First-principles data

r2SCAN predicts that the (11-21) surface of pentacopper silicide [P-62m] has a surface energy of 1.48 J/m2. a learned potential, on slabs that it relaxed and DFT didn't predicts that La3Mg2Si3 [P63/mcm] (face: (0 0 1)) has a mean surface energy of the equilibrium shape, from slabs that a learned potential relaxed and DFT didn't of 0.98 J/m², a share of the equilibrium shape on its main form of face, from slabs that a learned potential relaxed and DFT didn't of 29 %, a flatness of the equilibrium shape, from slabs that a learned potential relaxed and DFT didn't of 1, an elongation of the equilibrium shape, from slabs that a learned potential relaxed and DFT didn't of 1.05, a sphericity of the equilibrium shape, from slabs that a learned potential relaxed and DFT didn't of 0.93 and a share of the equilibrium shape on {001}, from slabs that a learned potential relaxed and DFT didn't of 17 %. r2SCAN predicts that Zr7C6Bi2 [P-3m1] has a volume of 16.4 Å³/atom. r2SCAN+rVV10 predicts that O13Ti4V2 [C2/m] has a shear modulus of 43 GPa and a Young's modulus of 111 GPa. r2SCAN+rVV10 gives ClO3PbV [Pnma] a density of 6.08 g/cm³, an energy above competing phases of -15 meV/atom and a cohesive energy of 5.12 eV/atom. r2SCAN gives the (310) surface of orthorhombic zinc tantalate a surface energy of 1.09 J/m2. r2SCAN+rVV10 gives the (10-2) surface of ordered MgIn0.5Ga0.5I3 [P21/m] a surface energy of 0.20 J/m2. r2SCAN gives the (40-1) surface of Ta3W5Mo4 [C2/m] a surface energy of 3.26 J/m2. r2SCAN gives Pd8Be7Zn [Pm-3m] a formation energy of -0.55 eV/atom. a learned potential, on a structure that the potential relaxed and DFT didn't gives SZr2 [P4/mmm] a volume by a learned potential, on a structure that it relaxed and DFT didn't of 19.49 Å³ per atom, a formation energy by a learned potential, on a structure that it relaxed and DFT didn't of -1.164 eV per atom and an energy above rivals by a learned potential, on a structure that it relaxed and DFT didn't of 101 meV per atom. r2SCAN gives the (110) surface of Ag20Bi3F31OTc [Cm] a surface energy of 0.36 J/m2. HSE06 predicts that Mg2O8PtTi2 [C2/m] has a theoretical band gap of 3.66 eV. r2SCAN+rVV10 predicts that NaO3 [Pcca] has a volume of 12.5 Å³/atom. When NaO3 (Imm2) is measured, the volume is 13.33 Å³/atom (diffraction). r2SCAN+rVV10 gives thorium(IV) sulfide [P-3m1] a magnetic moment of 0.00 μB/atom. vdW-DF-cx gives ReTcTe4 [P-1] a density of 8.85 g/cm³ and an energy above competing phases of 14 meV/atom. r2SCAN gives La3BSb [Pm-3m] a magnetic moment of 0.00 μB/atom. r2SCAN predicts that AlBiO3 [Pcca] has an electronic permittivity by r2SCAN of 4.37. r2SCAN gives Ba8In5Ta5O27 [P-3m1] a formation energy of -2.91 eV/atom. r2SCAN predicts that Cu9GaMg2Sn4Te16 [P-4] has a density of 5.70 g/cm³, an energy above competing phases of 26 meV/atom, a cohesive energy of 3.12 eV/atom and a states at Fermi level of 0.10 per eV per atom. r2SCAN predicts that BeF4Mg [I41/amd] has a shear modulus of 48 GPa and a Young's modulus of 127 GPa. PET-MAD gives the (0001) surface of AlHf2N MAX phase an adsorption energy of whole H2O by a learned potential, which relaxed the structures of -0.78 eV. r2SCAN+U gives Al8FeMo7O24 [Pm] a density of 4.64 g/cm³ and an energy above competing phases of 94 meV/atom. r2SCAN+rVV10 predicts that Be6Br12IK [R-3] has a bulk modulus of 12 GPa. r2SCAN predicts that Al2MnSi [P4/nmm] has a formation energy of -0.06 eV/atom. r2SCAN+D4 gives lithium monoboride [R-3m] a shear modulus of 39 GPa and a Young's modulus of 87 GPa. r2SCAN+rVV10 gives CsCl-type thallous bromide [Pm-3m] a formation energy of -0.95 eV/atom. Experimentally, it has a formation enthalpy of -173.2 kJ/mol (298.15 K). r2SCAN gives Rh3Zn4 [R-3] a density of 10.14 g/cm³, an energy above competing phases of -14 meV/atom, a cohesive energy of 3.62 eV/atom and a states at Fermi level of 0.37 per eV per atom. band alignment in G0W0 (on r2SCAN's bands) predicts that the (010) surface of AcLaN2 [Pmm2] has an ionisation energy by G0W0 at the most stable face of 3.12 eV and an electron affinity by G0W0 of 1.91 eV. LDA predicts that S14Se12Ti13 [P-3m1] has a theoretical band gap of 0.00 eV. r2SCAN+rVV10 gives AuRbSe [Cmcm] a density of 6.40 g/cm³, an energy above competing phases of -43 meV/atom and a cohesive energy of 3.26 eV/atom. r2SCAN+rVV10 gives the (114) surface of Bi3In5O [I4/mcm] (remark: perhaps lowered by a distortion) a surface energy of 0.48 J/m2. r2SCAN predicts that Cu3La [Cmcm] has a density of 7.78 g/cm³, an energy above competing phases of 56 meV/atom, a cohesive energy of 4.01 eV/atom and a states at Fermi level of 0.70 per eV per atom.